Calculated properties

Q: What does GGA-PBE give for Lu3ZrSe4 [Pm-3m] (remark: doubtful)?
A: The electronic density of states near the Fermi level (within about 0.2 eV) is 0.678 states/eV per atom.

Task: estimate the PET-OMat-S (machine-learned potential) result for Fe₂PtNi₉ [P4/mmm] (-1% uniaxial strain along [100]).
Answer: E(ε) − E(0) 0.526 meV atom⁻¹ and uniaxial stress (tension positive) -1.468 GPa

Task: estimate the HSE06@PBE result for Mg₂ZnO₃ [P3̄m1] (+2% biaxial strain in the (0001) plane).
Answer: calculated band gap 5.08 eV

Q: What does PET-MAD-S 1.6 (machine-learned potential) give for Ag₂MgGeS₄ [I4̄]?
A: The single-crystal elastic constant C44 is 19.62 GPa.

Task: estimate the GGA-PBE result for PbBiO2Cl [Cmcm].
Answer: cell volume per atom 20.4 Å³/atom
As measured, PbBiO2Cl (Cmcm) has a volume of 19.49 Å³/atom (diffraction).

Q: What does GGA-PBEsol give for CsCl-type rubidium chloride (+3.6% uniaxial strain along [110], other dimensions held)?
A: The E(ε) − E(0) is 3.360 meV atom⁻¹ and the uniaxial stress (tension positive) is 1.065 GPa.

Q: What does r²SCAN give for Ca₆Sb₃Br₂Cl [P31m]?
A: The crystal density is 3.108 g/cm3, the average nearest-neighbor distance is 2.962 Å, the cell length a is 8.076 Å, the cell length c is 7.575 Å and the mean Sb-site bond distance (CN = 6) is 3.102 Å.

Q: What does PET-OMat-S (machine-learned potential) give for a freestanding sheet of copper monobromide (remark: without LO-TO splitting)?
A: The highest phonon wavenumber at q = 0 (without LO–TO splitting) is 170 1/cm.

Q: What does r²SCAN give for CaSO4 [F-43m] (-1% uniaxial strain along [111])?
A: The electron effective mass is 0.71 m0.

Task: estimate the GGA-PBEsol result for ordered Ge₀.₂₅Si₀.₇₅ [P3m1].
Answer: cell volume per atom 20.8 Å³/atom

Task: estimate the rev-vdW-DF2 result for NbReS₂Se₂ [P3m1].
Answer: cell volume per atom 19.6 Å³/atom

Q: What does GGA-PBEsol give for Ca3Zr3Sn2C2 [P-4m2] (-0.5% biaxial strain in the (100) plane)?
A: The electronic density of states near the Fermi level (within about 0.2 eV) is 0.494 states/eV per atom, the E(ε) − E(0) is 0.751 meV atom⁻¹ and the direction-averaged in-plane stress σ_ip (positive for tension) is -1.098 GPa.